Calculated properties

DFT (PBEsol) run on AuNi2InSn4 (P-3m1), +0.5% equibiaxial strain in (11-20) finished: density of states within about 0.2 eV of the Fermi level = 0.415 states/eV per atom, energy relative to the unstrained cell = 0.436 meV/atom, mean in-plane stress, positive in tension = 0.685 GPa
DFT (PBEsol) run on Ba2Au4CuGe3 (P-4m2) finished: density of states within about 0.2 eV of the Fermi level = 0.411 states/eV per atom
DFT-LDA run on A15 Mo3Ge, at 4.5 gigapascals finished: density of states within about 0.2 eV of the Fermi level = 0.505 states/eV per atom
DFT (PBEsol) run on CoPtGeSi (Pmc21) finished: density of states within about 0.2 eV of the Fermi level = 0.244 states/eV per atom
r2SCAN meta-GGA run on Ba3BiO (Pm-3m) finished: density of states within about 0.2 eV of the Fermi level = 0.522 states/eV per atom
DFT (PBEsol) run on CaYPd4Si2P2 (P4mm), +1% [110] uniaxial strain finished: density of states within about 0.2 eV of the Fermi level = 0.404 states/eV per atom, energy relative to the unstrained cell = 0.444 meV/atom, uniaxial stress, positive in tension = 0.939 GPa
r²SCAN-L run on BaAs3 (C2/m) finished: density of states within about 0.2 eV of the Fermi level = 0.060 states/eV per atom
mBEEF run on Rb2VBr5 (I4mm), -2.4% uniaxial strain along [001], other dimensions held (remark: doubtful: the average over energy may be far from the value at the Fermi level itself, and can even change the other way) finished: density of states within about 0.2 eV of the Fermi level = 0.696 states/eV per atom
BLYP run on Sb2STe2 (Imm2), constrained to the In2STe2 lattice finished: density of states within about 0.2 eV of the Fermi level = 0.287 states/eV per atom
MS2 run on BaAgSn6 (P4/mmm) finished: density of states within about 0.2 eV of the Fermi level = 0.419 states/eV per atom
DFT-LDA run on Mn3AsCl2Br (Pm), -0.5% biaxial strain in the (010) plane finished: density of states within about 0.2 eV of the Fermi level = 0.743 states/eV per atom, spin polarisation near the Fermi level = -89.28 %, largest spin moment on one atom = 4.461 μB
TM run on MnAl (Pm-3m) finished: density of states within about 0.2 eV of the Fermi level = 0.976 states/eV per atom, mean Fermi velocity = 2.777 10⁵ m/s, spin polarisation near the Fermi level = -82.80 %, largest spin moment on one atom = 1.900 μB; vs experiment: MnAl (τ, P4/mmm): ordered moment 1.94 μB (for Mn)
r2SCAN meta-GGA run on γ′-Ni3Al, -1% equibiaxial strain in (001) finished: density of states within about 0.2 eV of the Fermi level = 0.586 states/eV per atom, mean Fermi velocity = 3.126 10⁵ m/s, spin polarisation near the Fermi level = -64.36 %, largest spin moment on one atom = 0.329 μB, energy relative to the unstrained cell = 1.751 meV/atom, mean in-plane stress, positive in tension = -2.494 GPa; vs experiment: unstrained Ni3Al (cubic Cu3Au type (L1_2), Pm-3m): ordered moment 0.075 μB (for Ni, magnetisation)
DFT-LDA run on EuPd (Cmcm) (remark: doubtful: the average over energy may be far from the value at the Fermi level itself, and can even change the other way) finished: density of states within about 0.2 eV of the Fermi level = 4.770 states/eV per atom
optB88-vdW run on Y5Cu4Ga (P4/mmm), +2.4% [001] uniaxial strain finished: density of states within about 0.2 eV of the Fermi level = 0.662 states/eV per atom
DFT-LDA run on NbCo3Ge2 (P4/mmm) finished: density of states within about 0.2 eV of the Fermi level = 0.944 states/eV per atom